Mn₃Fe₅ [Cmm2, #35], under 3 GPa pressure
functional: MEAM (force field)
volume: 11.7 Å³ per atom

InAlN₂ [R3̄m, #166], under biaxial strain of +1% in the (0001) plane
functional: PBE+SOC
calculated smallest direct gap: 2.223 eV
expt.: Al0.5In0.5N (alloy, wurtzite, P63mc): optical gap = 2.56 eV (film, sputtered on sapphire, degenerate n-type 10^20-10^21 cm-3, Burstein-Moss shifted)

Sn3C3Si2 [P3m1]
functional: LDA
energy of formation: 0.80 eV per atom

InPO₄ (indium(III) phosphate) [Pnma, #62], uniaxially strained by +2.4% along [010]
functional: r2SCAN
calculated band gap: 3.63 eV
expt.: unstrained InPO4 (Cmcm): band gap = 3.8 eV

MgCdTe₂ [I4̄2d, #122]
functional: PBEsol+D3
volume: 32.6 Å³ per atom

Sr2ZrTiO6 [P4/mcc], +3% biaxial strain in the (001) plane
functional: PBE
calculated band gap: 2.49 eV

Y2GeHfO7 [Cm]
functional: PBE
volume: 15.5 Å³ per atom

BiSnSbS₄, free-standing 2D crystal
functional: r2SCAN
calculated smallest direct gap: 1.054 eV

Sr₂HfSnO₆ [Fm3̄m, #225]
functional: PBE0@PBE
calculated band gap: 6.20 eV

MnS₂ (manganese disulphide) [Pnnm, #58], uniaxially strained by +0.75% along [100]
functional: SevenNet-l3i5 (machine-learned potential)
energy relative to the unstrained cell: 0.362 meV/atom
uniaxial stress, positive in tension: 1.112 GPa

h-scandium mononitride, from an initial WZ structure
functional: r2SCANh
calculated smallest direct gap: 2.253 eV
expt.: ScN (rock-salt, Fm-3m): smallest direct gap = 2.1 eV

Zr3Si3N8 [R3]
functional: PET-OMAD-S (machine-learned potential)
lowest optical phonon at the zone centre (negative if imaginary): 85.08 cm⁻¹

MnSe (manganese(II) selenide) [I4̄m2, #119]
functional: MACE-MPA-0+D3(BJ) (machine-learned potential)
remark: doubtful
volume: 25.3 Å³ per atom
expt.: MnSe (P63mc): volume = 24.70 Å³/atom (diffraction)

RuPtCu₂Al₈ [C2, #5]
functional: SevenNet-l3i5 (machine-learned potential)
shear modulus (Hill average): 20.81 GPa
Young's modulus (Hill average): 58.84 GPa

chalcopyrite copper indium selenide, +1.5% biaxial (001) strain at constant perpendicular cell length
functional: PBEsol
mean distance to the nearest neighbour: 2.475 Å
shortest distance from Se to its first shell of neighbours: 2.419 Å
longest distance from Se to its first shell of neighbours: 2.642 Å

LiBiV2O7 [C2], +1.6% uniaxial strain along [001], other dimensions held
functional: PBEsol
mean distance to the nearest neighbour: 1.791 Å
shortest distance from Bi to its first shell of neighbours: 2.221 Å
longest distance from Bi to its first shell of neighbours: 2.470 Å